Simulation summary

## Mo4SSe7 (P3m1, No. 156), biaxially strained by -1.5% in the (0001) plane
GGA-PBE results
calculated band gap: 0.6 eV

## ilmenite NaBiO3 (R-3), +3.6% shear strain between [11-20] and [1-100]
HSE06@PBE results
calculated band gap: 2.6 eV
expt.: unstrained NaBiO3 (R-3): band gap 2.6 eV

## BiAlO3 (R-3, No. 148), at p = 4.5 GPa
HSE results
calculated band gap: 3.8 eV

## Ge2Sc2Te5 (P-3m1, No. 164)
rVV10 results
remark: without LO-TO splitting
top optical phonon: 227 cm⁻¹

## 3R-copper indium oxide, biaxially strained by -1% in the (10-10) plane
GGA-PBEsol results
volume: 14 Å³ per atom
expt.: unstrained CuInO2 (R-3m): volume 13.60 Å³/atom (diffraction)

## SnGePCl, nanosheet, biaxial strain ε∥ = +1.5%
rev-vdW-DF2 results
calculated smallest direct gap: 1.350 eV

## SnC5 (P3m1, No. 156)
optB88-vdW results
energy of formation: 1.1 eV per atom

## MoP (P-6m2), -0.5% biaxial strain in the (0001) plane
r²SCAN results
volume: 14 Å³ per atom
expt.: unstrained MoP (P-6m2): volume 14.35 Å³/atom (diffraction)

## lanthanum orthotantalate (P-4m2, No. 115), at p = 4.5 GPa
GGA-PBE results
volume: 12 Å³ per atom
expt.: LaTaO4 (Cmc21) at ambient pressure: volume 13.63 Å³/atom (diffraction)

## LiAgB2Si2 (P-3m1)
PET-OMAD-S (machine-learned potential) results
energy of formation: 0.1 eV per atom

## NiSnO2Cl2, nanosheet, uniaxial ε = -0.75% along the shortest lattice translation
rSCAN results
remark: doubtful
ionization potential: 4.7 eV

## In2VCS (P-6m2, No. 187)
r²SCAN results
net moment: 0.2 μB per atom

## InGa7Te3Se5 (P3m1, No. 156), applied [11-20]–[0001] shear of +3.38%
LDA results
energy relative to the unstrained cell: 0.720 meV/atom
shear stress: 0.256 GPa

## YZn3PAs2 (P-6m2), +2.25% biaxial strain in the (11-20) plane, other dimensions held
LDA results
remark: doubtful
energy relative to the unstrained cell: 10.16 meV/atom

## Ga4Te2SeS (P3m1, No. 156)
PET-OMAD-S+D3(BJ) (machine-learned potential) results
elastic constant C44: 15.11 GPa
Poisson's ratio (Hill average): 0.253

## Si2GeO6 (C2, No. 5), [010] axis strained uniaxially by +1%
HSE06@PBE results
calculated smallest direct gap: 6.778 eV